Computed values

formula	symmetry	method	bulk modulus [GPa]	expt.
Tl2TcCl6	Fm-3m, #225	r2SCAN meta-GGA	19	-
Ba2GaPbN	P21/m	r2SCAN+rVV10	40	-
ordered AlSb0.5As0.5	I-42d, #122	r2SCAN+rVV10	66	-
TiMo7	P4/mmm, #123	r2SCAN meta-GGA	252	-
Ni3ZnC	Pm-3m, #221	DFT (PBEsol)	221	-
CaInO(BO3)	Pnma, #62	r2SCAN meta-GGA	122	-
Y2TeS2	Immm, #71	r2SCAN+rVV10	52	-
Ag6IrF12	R-3	r2SCAN meta-GGA	55	-
Zr2TaC3	C2/m, #12	r2SCAN meta-GGA	266	-
monoclinic Cu2SiS3	-	r2SCAN meta-GGA	89	-
Cu2CdSiSe2S2	C2	r2SCAN meta-GGA	74	-
Sc4GeTe3	C2/m, #12	r2SCAN meta-GGA	67	-
LaN2	C2/c, #15	r2SCAN meta-GGA	107	-
HfTiN	I4_1md, #109	r2SCAN meta-GGA	187	-
Ho2HgPb3	Cmmm	r2SCAN meta-GGA	61	-
W2O5	P2/m, #10	r2SCAN+U	213	-
La2ON	R-3m, #166	DFT (PBEsol)	137	-
Rb4HfO4	P2_1/c, #14	r2SCAN meta-GGA	33	-
Y3Cu5	Cmcm, #63	r2SCAN meta-GGA	77	-
Mn3Si	I4/mmm	r2SCAN meta-GGA	150	-
tetragonal SmVO4	I4_1/amd, #141	r2SCAN meta-GGA	134	bulk modulus 129 GPa (powder, high-pressure X-ray diffraction in methanol-ethanol-water)
Mg2SnSiP4	I-4, #82	r2SCAN meta-GGA	70	-
Sc5Pd4Si6	Immm, #71	r2SCAN+rVV10	135	-
CrSI	Pmmn	r2SCAN+rVV10	31	-